First-principles data

| crystal | symmetry | system | method | remark | result | observed |
|---|---|---|---|---|---|---|
| tetragonal PbCaTi2O6 | I-42m | - | MACE-MPA-0 (machine-learned potential) | without LO-TO splitting | highest optical phonon frequency at Γ 777 cm⁻¹ | - |
| orthorhombic LaSbN2Cl2 | Pmm2 | in the unit cell of LaSbN2Br2 | PBE+D4 | doubtful: the average over energy may be far from the value at the Fermi level itself, and can even change the other way | D(E) averaged from about 0.2 eV below to about 0.2 eV above EF 0.316 states/eV per atom | - |
| tetragonal InAlSb2 | P-4m2 | under uniaxial strain of -0.5% in the [100] direction | PBE+D3(BJ) | - | hole conductivity effective mass (directional harmonic mean) 0.083 m_e; energy relative to the unstrained structure 0.098 meV/atom; uniaxial normal stress (compression negative) -0.334 GPa | - |
| orthorhombic Ni2GeSi | Pmc21 | in the unit cell of Pt2GeSi | WC | - | theoretical band gap 0.00 eV | - |
| B2 WMo | - | - | PBEsol | - | density 14.99 g/cm3; average nearest-neighbor distance 2.720 Å | - |
| orthorhombic CaMgF4 | Cmc21 | pressure: 8 GPa | PBE | - | distance from Mg to its farthest first-shell neighbor 2.015 Å; volume change -9.422 % | - |
| trigonal Hf3V3Al6C10 | P-3m1 | - | MACE-MPA-0 (machine-learned potential) | - | mean atomic volume 11.1 A^3/atom | - |
| Co3Sn2 | R-3m | - | PBEsol | - | lattice constant a 5.211 Å; cell parameter along the c axis 18.74 Å; density 9.365 g/cm3; average nearest-neighbor distance 2.552 Å; shortest Co nearest-neighbour distance 2.525 Å; distance from Co to its farthest first-shell neighbor 2.678 Å | - |
| trigonal InGaAlP3 | P3m1 | in the unit cell of InGaAlAs3 | PET-MAD-S 1.6 (machine-learned potential) | - | second-order elastic constant C44 34.77 GPa; Poisson's ratio (Voigt–Reuss–Hill average) 0.182; longitudinal acoustic velocity (polycrystalline average) 5.370 km/s; isotropic aggregate VS 3.349 km/s; Debye characteristic temperature from elastic data 377.3 K | - |
| TaW | Amm2 | - | PBE | - | D(E) averaged from about 0.2 eV below to about 0.2 eV above EF 0.727 states/eV per atom | - |
| triclinic KNa7B4O10 | P1 | - | PBE+D3(BJ) | - | theoretical direct band gap 3.676 eV | - |
| monoclinic WSiC2 | Pm | +1.5% [010] uniaxial strain, lateral dimensions fixed | SevenNet-l3i5 (machine-learned potential) | - | energy relative to the unstrained structure 3.000 meV/atom; uniaxial normal stress (compression negative) 5.355 GPa | - |
| tetragonal Cs3BrI2 | P4/mmm | - | LDA | - | lowest q = 0 optical phonon frequency ν_opt (minus sign if imaginary) 32.27 cm⁻¹ | - |
| HfO2 | P42/nmc | at 8 GPa | PBE | - | mean atomic volume 10.9 A^3/atom | HfO2 (P21/c) at ambient pressure: volume 11.53 Å³/atom (diffraction) |
| ReSSe | - | two-dimensional (2D) nanosheet, in the unit cell of WSSe | r2SCAN | - | work function φ 4.73 eV | - |
| SnGeS2Se2 | - | two-dimensional (2D) nanosheet, uniaxial Δa/a0 = -1%, with a the shortest lattice vector | MS2 | - | theoretical band gap 0.53 eV | - |
| zinc-blende AlAs | F-43m | - | r2SCAN | - | theoretical band gap 1.80 eV | band gap 2.17 eV (298 K) |
| IrV3O6 | R3m | -1.5% biaxial strain in the (0001) plane | PBE | - | theoretical band gap 0.00 eV | - |
| hexagonal Ag3Cd | P63/mmc | under uniaxial strain of -0.75% in the [0001] direction | MACE-MPA-0 (machine-learned potential) | - | energy relative to the unstrained structure 0.309 meV/atom; uniaxial normal stress (compression negative) -0.705 GPa | - |
| rock-salt ZnO | Fm-3m | -0.5% biaxial strain in the (001) plane | LDA | - | theoretical band gap 1.10 eV | unstrained ZnO (hexagonal): band gap 3.3 eV (298 K, direct, approximate) |
| Mn2Zn3Ga2 | Pnma | - | PBE | - | heat of formation -0.01 eV atom⁻¹ | - |
| hexagonal Ga2SeS | P-6m2 | under uniaxial strain of +1% in the [1-100] direction | revPBE+D3(BJ) | - | electron effective mass m* 0.17 m_e | - |
| Hg6S5Se | P3m1 | - | PBE | - | density 7.210 g/cm3; average nearest-neighbor distance 2.608 Å; lattice constant a 4.276 Å; cell parameter along the c axis 20.98 Å; average of the 4 shortest interatomic distances from the Hg site 2.621 Å | - |
| 2H-GaS | - | ε_biax = -0.75% in the (0001) plane | MACE-MPA-0+D3(BJ) (machine-learned potential) | - | mean atomic volume 21.8 A^3/atom | unstrained GaS (P63/mmc): volume 21.57 Å³/atom (diffraction) |
| simple cubic Ge | Pm-3m | - | LDA | - | second-order elastic constant C44 14.37 GPa; Poisson's ratio (Voigt–Reuss–Hill average) 0.344; longitudinal acoustic velocity (polycrystalline average) 4.261 km/s; isotropic aggregate VS 2.080 km/s; Debye characteristic temperature from elastic data 263.2 K | Ge (Fd-3m): longitudinal speed of sound 5400 m/s (low frequency), transverse speed of sound 3.26 km/s, Debye temperature 375 K (single crystal, from elastic constants, measured elastic constants); Ge (diamond cubic, Fd-3m): Poisson's ratio 0.278 (125 to 375 K) |
| tetragonal ReMoO6 | P4/mmm | - | PBE | - | D(E) averaged from about 0.2 eV below to about 0.2 eV above EF 0.159 states/eV per atom | - |
| Sb2O3 | P-3m1 | - | PW91 | - | theoretical direct band gap 0.786 eV | Sb2O3 (orthorhombic, Pccn): optical gap 3.3 eV |
| tetragonal LaAgOS | I-4m2 | - | PBE | - | theoretical band gap 0.34 eV | - |
| tetragonal Be12Hf | I4/mmm | - | MS2 | doubtful: it includes the strain energy of another functional's geometry | heat of formation -0.13 eV atom⁻¹ | - |
| Li2BiAsF12 | P-1 | - | HSE06@PBE | - | theoretical direct band gap 4.918 eV | - |
| Ti3Se5S | - | two-dimensional (2D) nanosheet | r2SCAN | - | work function φ 5.47 eV | - |
| cubic double perovskite Ba2ZnWO6 | - | under uniaxial strain of -1.2% in the [110] direction | LDA | - | theoretical direct band gap 3.087 eV | - |